Computed values

B1 LaSb; DFT-r2SCAN; volume: 35 Å³ per atom; vs experiment: volume 34.17 Å³/atom (diffraction)